Computed values

Q: What does DFT-HSE06 give for tetragonal ordered MgSe0.5Te0.5 (#122)?
A: The computed electronic band gap is 3.22 eV.

Q: What does DFT-HSE06 give for rhombohedral PbSnO3 (#167)?
A: The computed electronic band gap is 2.91 eV.
Measurements on PbSnO3 (Fd-3m) find a band gap of 2.8 eV (powder, UV-vis diffuse reflectance).

Q: What does Hartree-Fock give for rhombohedral Li3WO3F3 (#146)?
A: The computed electronic band gap is 15.26 eV.

Q: What does LAK give for TlSe-type InGaTe2 (I4/mcm) (-2% biaxial strain in the (110) plane) (remark: doubtful: so small a gap may close between the k-points)?
A: The computed electronic band gap is 0.08 eV.

Q: What does DFT (LDA) give for Cd3Zn3SeTe5 (P3m1) (+3% uniaxial strain along [0001])?
A: The computed electronic band gap is 0.00 eV.

Q: What does DFT-HSE06 give for chalcopyrite Ga0.5Al0.5N?
A: The computed electronic band gap is 4.28 eV.

Task: estimate the DFT-HSE06 result for hexagonal BaAl5 (#191).
Answer: computed electronic band gap 0.00 eV

Q: What does DFT-r2SCAN give for rock-salt MgSe (Fm-3m) (-1.5% uniaxial strain along [111])?
A: The computed electronic band gap is 2.37 eV.
As measured, unstrained MgSe (zinc blende, F-43m) has a band gap of 4.05 eV (300 K).

Task: estimate the HSE03 result for Cu2FeCl4 (I-42m).
Answer: computed electronic band gap 2.65 eV

Task: estimate the HISS result for monoclinic RbCdClBr2 (#11) (+1.5% biaxial strain in the (001) plane).
Answer: computed electronic band gap 4.82 eV

Q: What does DFT-HSE06 give for orthorhombic FrCuS (#63)?
A: The computed electronic band gap is 2.60 eV.

Task: estimate the r2SCAN+D3(BJ)-ATM result for MgLa2HfO6 (R-3).
Answer: computed electronic band gap 4.86 eV

Task: estimate the DFT-HSE06 result for orthorhombic InAl2PAs2 (#44) (at 2 GPa).
Answer: computed electronic band gap 2.17 eV

Task: estimate the GW (G0W0 from PBEsol) result for triclinic BaAl2SiSe6 (#1).
Answer: computed electronic band gap 3.46 eV

Q: What does mBJ give for tetragonal MgSO4 (#82) (+0.5% uniaxial strain along [001])?
A: The computed electronic band gap is 10.29 eV.

Task: estimate the WC result for MgCdHgZnTe4 (Pm).
Answer: computed electronic band gap 0.61 eV

Q: What does DFT (LDA) give for monoclinic AlB2N3 (#8)?
A: The computed electronic band gap is 2.65 eV.

Task: estimate the DFT-HSE06 result for Bi2GaO4F (C2/m).
Answer: computed electronic band gap 3.43 eV

Task: estimate the DFT-r2SCAN result for CsBr (P63/mmc) (started as P63/mmc).
Answer: computed electronic band gap 4.58 eV
Measurements on CsBr (Pm-3m) find a band gap of 7.3 eV.

Q: What does DFT-HSE06 give for orthorhombic CuGaSeTe (#24)?
A: The computed electronic band gap is 1.22 eV.
In experiments on CuGaSeTe (I-42d), the band gap is 1.5 eV (film, optical transmittance and reflectance).

Task: estimate the DFT-HSE06 result for tetragonal LiKSTe4 (#82).
Answer: computed electronic band gap 0.75 eV

Q: What does HSEsol give for tetragonal RhPt3 (#123)?
A: The computed electronic band gap is 0.00 eV.

Q: What does DFT-HSE06 give for cubic MgHfIrAl (#216)?
A: The computed electronic band gap is 1.51 eV.

Task: estimate the DFT-r2SCAN result for W3Te5Se (Cm) (on the lattice of W3Te5S).
Answer: computed electronic band gap 1.06 eV